Crystal; Space group; System; Method; Remark; Result; experiment
orthorhombic TiVO4; Cmmm; -2% uniaxial strain along [010]; MACE-MPA-0 (machine-learned potential); -; "elastic strain energy 3.820 meV/atom; applied uniaxial stress (σ > 0 for tension) -5.892 GPa"; -
LiIn; Fd-3m; -; PBEsol; -; ΔHf -0.3 eV atom⁻¹; -
orthorhombic CoPtCu2; Pmmm; -; SevenNet-0 (machine-learned potential); doubtful: it relaxed to a cell whose proportions differ from the given one's by over 8%; ΔHf 0.0 eV atom⁻¹; -
4H-zinc(II) sulfide; P63mc; -; SevenNet-0+D3(BJ) (machine-learned potential); -; average volume per atom 20 Å³/atom; volume 19.81 Å³/atom (4-layer polytype, diffraction)
In3GaN4; Cm; +1.2% biaxial strain in the (001) plane; CHGNet 0.3.0 (machine-learned potential); -; average volume per atom 15 Å³/atom; -
trigonal GaAlNAs; P3m1; -; PBE; -; ΔHf -0.3 eV atom⁻¹; -
hexagonal ReVS2Se2; P-6m2; -; rev-vdW-DF2; -; "N(E) within ~0.2 eV of EF 0.674 states/eV per atom; spin polarisation in the vicinity of the Fermi level -13.95 %; largest local magnetic moment (spin contribution) 0.699 μ_B"; -
hexagonal ordered TaSe0.5S0.5; P-6m2; -; PBE; -; calculated electronic band gap 0.0 eV; -
tetragonal HfZrTi2O8; I-4m2; -; SevenNet-l3i5 (machine-learned potential); -; ΔHf -3.2 eV atom⁻¹; -
monoclinic ordered Sn0.375Si0.125Ge0.5; Cm; -; PBE0; doubtful: the k-mesh, or the interpolation on it, may be too coarse; calculated smallest direct gap 0.465 eV; -
trigonal LiAgB2H8; P3m1; -; PBE0@PBE; -; calculated electronic band gap 5.8 eV; -
trigonal PbReSe4; P3m1; at 1.5 GPa; rev-vdW-DF2; -; "N(E) within ~0.2 eV of EF 0.763 states/eV per atom; spin polarisation in the vicinity of the Fermi level 15.27 %; largest local magnetic moment (spin contribution) 0.683 μ_B"; -
zinc-blende tantalum mononitride; F-43m; -; PBEsol; -; ΔHf -0.8 eV atom⁻¹; TaN (phase not stated): formation enthalpy -252 kJ/mol, or -1.31 eV/atom (298 K)
hexagonal TaCo6Ge6; P6/mmm; -; MACE-MPA-0 (machine-learned potential); -; lowest optical phonon frequency at Γ (imaginary shown as negative) -64.89 cm^-1; -
rock-salt lead(II) selenide; Fm-3m; +0.8% uniaxial strain along [110]; PBEsol; -; "elastic strain energy 0.309 meV/atom; applied uniaxial stress (σ > 0 for tension) 0.458 GPa"; -
hexagonal Tb6Zr3Cr4C; P63/mmc; -; PBE; -; average volume per atom 22 Å³/atom; -
O3-NaRhO2; R-3m; -3% biaxial strain in the (0001) plane; PBEsol; -; ε⊥ (normal to the (0001) plane) 2.953 %; -
monoclinic Ag5CuSn2; Pm; -1.2% uniaxial strain along [001]; PBE; -; "first-shell Ag bond distance (max.) 3.091 Å; mean strain normal to the load axis 0.435 %"; -
trigonal TaVN2; P3m1; -3% uniaxial strain along [0001]; TPSS; -; N(E) within ~0.4 eV of EF 0.534 states/eV per atom; -
PbSi5Ge6; P3m1; -; AM05; -; calculated electronic band gap 0.0 eV; -
hexagonal CdZn2O3; P63mc; -; r2SCAN; -; bulk modulus B0 129 GPa; -
HfSn3O8; C222; -2.25% biaxial strain in the (001) plane, other dimensions held; r2SCAN; -; "average nearest-neighbor distance 2.023 Å; minimum distance from Hf to its nearest neighbors 2.025 Å; first-shell Hf bond distance (max.) 2.092 Å"; -
Pt4Pd; C2/m; -1% biaxial strain in the (001) plane; EAM (force field); -; average volume per atom 15 Å³/atom; -
NbSnSe2Te2; -; sheet, +1.2% biaxial strain in its plane; PBE; -; "average nearest-neighbor distance 2.699 Å; out-of-plane distance between the outermost atoms 3.233 Å; minimum distance from Se to its nearest neighbors 2.486 Å; first-shell Se bond distance (max.) 2.571 Å"; -